Formula & Space group & Method & Bulk modulus [GPa] & expt. \\
\hline
PbBiO$_{2}$I & I4mm, no. 107 & r²SCAN & 47 & PbBiO2I (tetragonal Sillen X, I4/mmm): bulk modulus 43 GPa (powder, 300 K, high-pressure synchrotron XRD) \\
melilite-type Sm$_{2}$Be$_{2}$GeO$_{7}$ & - & r2SCAN+rVV10 & 167 & - \\
Nb4BeC2 & Cmcm & r²SCAN & 228 & - \\
Ta2S & Pbcm & r²SCAN & 159 & - \\
In$_{4}$SnS$_{4}$ (indium tin sulfide) & Pa$\bar{3}$, no. 205 & r²SCAN & 29 & - \\
alpha-B & R$\bar{3}$m, no. 166 & r²SCAN & 215 & B (phase not stated): bulk modulus 182 GPa \\
InAs$_{2}$Te & P4/mmm, no. 123 & r2SCAN+rVV10 & 69 & - \\
HoFeO$_{3}$ (holmium iron oxide) & Pnma, no. 62 & r2SCAN+U & 199 & - \\
CuCd$_{2}$GaTe$_{4}$ (copper cadmium gallium telluride) & I$\bar{4}$2m, no. 121 & r²SCAN & 46 & - \\
PrSmS$_{3}$ (praseodymium samarium sulfide) & Pnma, no. 62 & r2SCAN+rVV10 & 84 & - \\
Cu$_{2}$CdSnTe$_{2}$S$_{2}$ & C2, no. 5 & r2SCAN+rVV10 & 62 & - \\
BaGe$_{2}$P$_{2}$ & P4$_{2}$mc, no. 105 & r²SCAN & 54 & - \\
Sr$_{4}$Hf$_{3}$TiO$_{12}$ (strontium hafnium titanium oxide) & P$\bar{1}$, no. 2 & r²SCAN & 170 & - \\
KNaTiO$_{3}$ (potassium sodium titanium oxide) & C2/c, no. 15 & r²SCAN & 67 & - \\
chalcopyrite-type CuPN$_{2}$ & - & r2SCAN+rVV10 & 227 & - \\
intermetallic Sc$_{3}$Ni$_{2}$Zn$_{9}$ & Immm, no. 71 & r²SCAN & 101 & - \\
MoCoB2 & Pnma & r²SCAN & 310 & - \\
BaSi (barium silicide) & Cmcm, no. 63 & r2SCAN+rVV10 & 37 & - \\
intermetallic Mg$_{3}$Sn & P6$_{3}$/mmc, no. 194 & r²SCAN & 47 & - \\
NbV$_{3}$O$_{8}$ (niobium vanadium oxide) & Pmma, no. 51 & r2SCAN+U & 198 & - \\
AgCuSnTe3 & Cc & r2SCAN+rVV10 & 49 & - \\
Ba$_{4}$Ir$_{3}$O$_{10}$ (barium iridium oxide) & Cmce, no. 64 & r²SCAN & 108 & - \\
Pr$_{4}$GaGe$_{3}$ (praseodymium gallium germanide) & Pmm2, no. 25 & GGA-PBEsol & 72 & - \\
La$_{2}$SiP & C2/m, no. 12 & r²SCAN & 61 & - \\
Li$_{3}$V(PO$_{4}$)$_{2}$ & C2/m, no. 12 & r2SCAN+U & 102 & - \\
intermetallic ScZrOsIr & F$\bar{4}$3m, no. 216 & r²SCAN & 199 & - \\
Sr$_{8}$PdN$_{4}$ (strontium palladium nitride) & R$\bar{3}$m, no. 166 & r2SCAN+rVV10 & 34 & - \\
InHf$_{4}$N$_{3}$ (indium hafnium nitride) & P6$_{3}$/mmc, no. 194 & r²SCAN & 198 & - \\
Dy5Ru2Te2 & Cmce & r²SCAN & 68 & - \\
KI3 & Pnma & r²SCAN & 10 & - \\
Sb$_{2}$P$_{3}$Te$_{9}$ & P2$_{1}$/c, no. 14 & r2SCAN+rVV10 & 18 & - \\
L10 NiCu & - & r²SCAN & 193 & - \\